{"formula": "wurtzite GaP(11-20) surface", "case": "5.7 Å film", "xc": "HSE06@PBE", "calculated smallest direct gap [eV]": 2.240, "measured": "GaP (P63mc): band gap 2.19 eV (nanostructure, film, 10 K, photoluminescence excitation)"}
{"formula": "GeSiO4", "sg": "C2221", "case": "(110) surface, 10.0 Å film", "xc": "HSE06@PBE", "calculated smallest direct gap [eV]": 5.748}
{"formula": "MgCdZn2S4", "sg": "R3m", "xc": "HSE06 hybrid DFT", "calculated smallest direct gap [eV]": 2.857}
{"formula": "alpha-La2S3(010) surface", "case": "8.2 Å film", "xc": "DFT-LDA", "calculated smallest direct gap [eV]": 1.603, "measured": "bulk La2S3 (γ, Th3P4-defect structure, I-43d): optical gap 2.8 eV"}